Computed values

Compound & Symmetry & Case & Functional & Remark & Result & measured \\
\hline
PbCrO4 & P21/c & - & RPBE & it relaxed far from the starting structure & single-crystal elastic constant C33 30.2 GPa; single-crystal elastic constant C44 11.9 GPa; single-crystal elastic constant C66 14.3 GPa & - \\
trirutile CoTa2O6 & - & - & r2SCAN0 & - & volume 11.3 A^3/atom & volume 11.43 Å³/atom (diffraction) \\
mcconnellite (CuCrO2) & - & - & BLYP & in its own antiferromagnetic order & total magnetic moment per atom 0.00 μB/atom & - \\
Ag5SbS4 & Cmc21 & - & OFR2 & - & theoretical energy band gap 0.75 eV & band gap 1.62 eV (stephanite, powder, diffuse reflectance spectroscopy) \\
matlockite-type LaOCl & - & - & r2SCAN meta-GGA & - & volume 19.6 A^3/atom & volume 19.47 Å³/atom (293 K, diffraction) \\
KBiSe2 & R-3m & on the r2SCAN+rVV10 structure & PBE0 & - & theoretical energy band gap 2.36 eV & optical gap 1.09 eV (at room temperature, by diffuse reflectance, on a powder) \\
half-Heusler ZrNiSn & F-43m & on the r2SCAN structure & LAK & - & theoretical minimum vertical gap between the valence and conduction bands 1.33 eV & smallest direct gap 1.0 eV (half-Heusler, single crystal, optical reflectivity with Kramers-Kronig analysis) \\
CsGdHgSe3 & Cmcm & - & optB86b-vdW & - & formation energy -1.29 eV atom⁻¹ & - \\
rock-salt AgCl & Fm-3m & - & B3LYP & - & static relative permittivity 17.6 & static permittivity 11.15 (295 K) \\
cubic KTaO3 & - & on the r2SCAN structure & r2SCAN with spin-orbit coupling, by independent particles and with the shift to HSE06's gap, at long wavelengths & - & n 2.11; birefringence δ 0.000 & refractive index 2.24 (cubic perovskite, at 633 nm, 298 K) \\
CuFeS2 & I-42d & - & PBE0 & - & highest phonon frequency as q → 0 including the nonanalytic term 399 cm^-1 & - \\
C & Fd-3m & - & r2SCAN+rVV10 & - & single-crystal elastic constant C33 1114 GPa; single-crystal elastic constant C44 590 GPa; single-crystal elastic constant C66 590 GPa & C44 576 GPa (diamond, single crystal, 298 K, adiabatic) \\
AlN & - & - & r2SCAN-L & - & volume 10.4 A^3/atom & volume 10.43 Å³/atom (diffraction) \\
HgCl2 & Pnma & - & BLYP & it relaxed far from the starting structure & volume 63.9 A^3/atom & volume 27.37 Å³/atom (diffraction) \\
rhombohedral B4C & R-3m & - & revPBE & of the electrons alone, at long wavelengths & n 2.88; birefringence δ 0.302 & refractive index 3.231 (trigonal, at 589 nm) \\
YNiGe3 & Cmmm & - & revPBE & - & formation energy -0.56 eV atom⁻¹ & - \\